First-principles data

| Formula | Symmetry | System | observed | Functional | Remark | Atomic volume [A^3/atom] |
|---|---|---|---|---|---|---|
| GaAlP2 | P3m1 | P3m1 order with 38% unlike pairs | - | DFT-r2SCAN | - | 21 |
| magnesium iron oxide (MgFe2O4) | I4_1/amd | - | MgFe2O4 (P4122): volume 9.98 Å³/atom (diffraction) | PET-OMat-S (machine-learned potential) | doubtful | 11 |
| Ni2Pd2GeSi3 | Pm | ε_biax = -1.5% in the (001) plane | - | DFT-PBE | - | 14 |
| TiO2 (anatase) | - | ε_biax = +2.4% in the (001) plane | unstrained TiO2 (I41/amd): volume 12.01 Å³/atom (diffraction) | PET-OMAD-S (machine-learned potential) | - | 11 |
| tantalum ruthenium oxide (TaRuO4) | Cmmm | - | - | DFT (LDA) | - | 11 |
| Ag-In compound AgIn3 | I4/mmm | ε_biax = -2% in the (001) plane | - | MACE-MPA-0 (machine-learned potential) | - | 24 |
| SiC | P6_3/mmc | +2% strain applied along the [11-20] axis | unstrained SiC (R3m): volume 10.33 Å³/atom (diffraction) | DFT (LDA) | - | 8 |
| PdCoSi4 | R-3m | at 1.5 GPa | - | optB88-vdW | - | 14 |
| copper gallium oxide (CuGaO2) | R3m | +0.75% strain applied along the [11-20] axis | unstrained CuGaO2 (R-3m): volume 11.32 Å³/atom (diffraction) | DFT-PBEsol | - | 12 |
| strontium cobalt phosphide (SrCo2P2) | I4/mmm | - | volume 16.71 Å³/atom (diffraction) | vdW-DF-C09 | - | 16 |
| Ta-W-Nb compound Ta2W3Nb | Cmm2 | - | - | MACE-MPA-0 (machine-learned potential) | - | 17 |
| ordered Hf0.5Zr0.5O2 | Pc | under 12 GPa pressure | - | DFT-r2SCAN | - | 11 |
| Ga5P2As2Sb | R3m | - | - | PET-OMAD-S (machine-learned potential) | - | 23 |
| ordered Sn0.5Ge0.5Te | P4/mmm | - | - | DFT (LDA) | - | 28 |
| Zn2Si2Se3Te3 | Cm | - | - | DFT (LDA) | - | 24 |
| zirconium molybdenum oxide (ZrMoO5) | I4mm | - | - | DFT-r2SCAN | - | 19 |
| Ni-Ta compound NiTa2 | Fm-3m | - | NiTa2 (I4/mcm): volume 15.55 Å³/atom (diffraction) | DFT-r2SCAN | - | 17 |
| PbCsBrCl2 perovskite | P4/mmm | ε_biax = -2% in the (100) plane | - | MACE-MPA-0 (machine-learned potential) | - | 39 |
| gold nickel antimonide (Au2Ni3Sb2) | Cm | - | - | DFT (LDA) | - | 16 |
| Hg2As3I | C2/c | - | - | DFT-PBE | - | 29 |
| MnP-type NiSi | Pnma | -1.2% strain applied along the [001] axis | unstrained NiSi (Pnma): volume 12.10 Å³/atom (diffraction) | DFT (LDA) | - | 12 |
| ordered Ga0.4In0.6As | R3m | - | - | r²SCAN+D3(BJ) | - | 26 |
| LiV2O4 | P21/m | - | LiV2O4 (Fd-3m): volume 10.00 Å³/atom (295 K, diffraction) | SevenNet-l3i5 (machine-learned potential) | - | 12 |
| indium aluminum nitride (In5AlN6) | P-4m2 | ε_biax = +0.75% in the (001) plane | - | GFN1-xTB (tight binding) | - | 17 |
| C15 LaMg2 | - | - | volume 28.14 Å³/atom (diffraction) | PET-OMAD-S (machine-learned potential) | - | 27 |
| SnSi2O6 | C2 | - | - | rigid-ion Morse (force field) | - | 15 |
| Na2KSbI6 | P4/m | - | - | DFT-PBE | - | 47 |
| beta-Si3N4 | - | ε_biax = +1% in the (10-10) plane | unstrained Si3N4 (P63/m): volume 10.39 Å³/atom (200 K, diffraction) | PET-MAD-S 1.6 (machine-learned potential) | - | 11 |
| chalcopyrite CuGaSe2 | I-42d | +1% uniaxial strain along [001] | unstrained CuGaSe2 (I-42d): volume 21.76 Å³/atom (293 K, diffraction) | DFT-PBEsol | - | 22 |
| ordered In0.5Ga0.5As | Fdd2 | - | - | DFT-PBEsol | - | 25 |
| Cu2NiSn | Amm2 | -2.4% uniaxial strain along [010] | unstrained Cu2NiSn (Fm-3m): volume 13.26 Å³/atom (diffraction) | SevenNet-0 (machine-learned potential) | - | 14 |
| galena (PbS) | Fm-3m | - | volume 26.15 Å³/atom (diffraction) | DFT-PBEsol | - | 26 |